DFT results

crystal	symmetry	system	method	volume per atom [Å3/atom]	observed
VP	P-6m2	-	LDA	13	VP (P63/mmc): volume 13.62 Å³/atom (diffraction)
FrCs4HBr4	I4/m	uniaxially strained by +3% along [100]	r2SCAN+rVV10	46	-
MgCdGe2P4	I-4	-	PBEsol	22	-
NaZr2N3	P-3m1	-	MACE-MPA-0 (machine-learned potential)	13	-